{"formula": "orthorhombic CuSe2", "xc": "r2SCAN meta-GGA", "formation enthalpy [eV/atom]": -0.13, "expt.": "formation enthalpy -43.1 kJ/mol (at 298 K, by calorimetry)"}
{"formula": "spinel ZnSc2S4", "xc": "an optimally tuned hybrid (PBE-based)", "tuned SR EXX fraction [%]": 30.7, "position variance ⟨r²⟩ − ⟨r⟩² of the tuning Wannier function [Å²]": 2.19}